DFT results

MgSi2C2 (space group R-3m) (temperature: 300) was studied in Boltzmann equation in the hybrid HSE06, where its HSE06-BTE ⟨κ_l⟩ at 300 K equals 54.83 W m-1 K-1, its smallest eigenvalue of κ_lat (HSE06, phonon BTE, T = 300 K) equals 35.93 W m-1 K-1, its κ_L,max/κ_L,min at 300 K (HSE06, BTE) equals 1.79, its mean frequency-normalised phonon linewidth at 300 K from HSE06 Boltzmann transport equals 0.40 % and its coherence fraction κ_C/κ_L at 300 K (HSE06, BTE) equals 0.00 %.

Within Boltzmann equation in the hybrid HSE06, Ni2SeO3ClF (space group P212121) (temperature: 300) (remark: without scattering by spins) is found to have a HSE06-BTE ⟨κ_l⟩ at 300 K of 1.40 W m-1 K-1, a smallest eigenvalue of κ_lat (HSE06, phonon BTE, T = 300 K) of 1.02 W m-1 K-1 and a κ_L,max/κ_L,min at 300 K (HSE06, BTE) of 1.59.

As measured, Si3N4 (P31c) has a thermal conductivity of 59 W/(m K) (300 K). alpha-Si3N4 (space group P31c) (temperature: 300) was studied in Boltzmann equation in the hybrid HSE06, where its HSE06-BTE ⟨κ_l⟩ at 300 K equals 145.37 W m-1 K-1, its smallest eigenvalue of κ_lat (HSE06, phonon BTE, T = 300 K) equals 129.93 W m-1 K-1, its κ_L,max/κ_L,min at 300 K (HSE06, BTE) equals 1.36, its mean frequency-normalised phonon linewidth at 300 K from HSE06 Boltzmann transport equals 0.18 % and its coherence fraction κ_C/κ_L at 300 K (HSE06, BTE) equals 0.36 %.

Within Boltzmann equation in the hybrid HSE06, Be7O6S (space group R3) (temperature: 300) is found to have a HSE06-BTE ⟨κ_l⟩ at 300 K of 65.52 W m-1 K-1, a κ_L along the lowest-κ_L direction (HSE06, 300 K) of 63.4 W m-1 K-1, a κ_L,max/κ_L,min at 300 K (HSE06, BTE) of 1.10, a mean frequency-normalised phonon linewidth at 300 K from HSE06 Boltzmann transport of 0.35 % and a coherence fraction κ_C/κ_L at 300 K (HSE06, BTE) of 0.66 %.

ScYSi2O4N2 (space group C2/c) (temperature: 300) was studied in Boltzmann equation in the hybrid HSE06, where its HSE06-BTE ⟨κ_l⟩ at 300 K equals 9.75 W m-1 K-1, its smallest eigenvalue of κ_lat (HSE06, phonon BTE, T = 300 K) equals 7.68 W m-1 K-1, its κ_L,max/κ_L,min at 300 K (HSE06, BTE) equals 1.66, its mean frequency-normalised phonon linewidth at 300 K from HSE06 Boltzmann transport equals 1.17 % and its coherence fraction κ_C/κ_L at 300 K (HSE06, BTE) equals 4.95 %.

LaBaTlSi3O9 (space group P-1) (temperature: 300) was studied in Boltzmann equation in the hybrid HSE06, where its HSE06-BTE ⟨κ_l⟩ at 300 K equals 0.76 W m-1 K-1, its smallest eigenvalue of κ_lat (HSE06, phonon BTE, T = 300 K) equals 0.70 W m-1 K-1, its κ_L,max/κ_L,min at 300 K (HSE06, BTE) equals 1.23, its mean fractional phonon linewidth ⟨Γ/ω⟩ at T = 300 K from HSE06 equals 4.0 % and its coherence fraction κ_C/κ_L at 300 K (HSE06, BTE) equals 36.81 %.

When Al2SiO5 (sillimanite, Pnma) is measured, the thermal conductivity is 9.11 W/(m K) (298 K). Within Boltzmann equation in the hybrid HSE06, Al2SiO5 (space group I41/amd) (temperature: 300) is found to have a HSE06-BTE ⟨κ_l⟩ at 300 K of 18.12 W m-1 K-1, a κ_L along the lowest-κ_L direction (HSE06, 300 K) of 9.10 W m-1 K-1, a κ_L,max/κ_L,min at 300 K (HSE06, BTE) of 2.48, a mean frequency-normalised phonon linewidth at 300 K from HSE06 Boltzmann transport of 1.64 % and a coherence fraction κ_C/κ_L at 300 K (HSE06, BTE) of 5.58 %.

Sn2MgBaO6 (space group C2/m) (temperature: 300) was studied in Boltzmann equation in the hybrid HSE06, where its HSE06-BTE ⟨κ_l⟩ at 300 K equals 5.02 W m-1 K-1, its κ_L along the lowest-κ_L direction (HSE06, 300 K) equals 3.53 W m-1 K-1, its lattice thermal conductivity anisotropy κ_max/κ_min at 300 K (HSE06) equals 1.7, its mean fractional phonon linewidth ⟨Γ/ω⟩ at T = 300 K from HSE06 equals 1.9 % and its coherence fraction κ_C/κ_L at 300 K (HSE06, BTE) equals 4.20 %.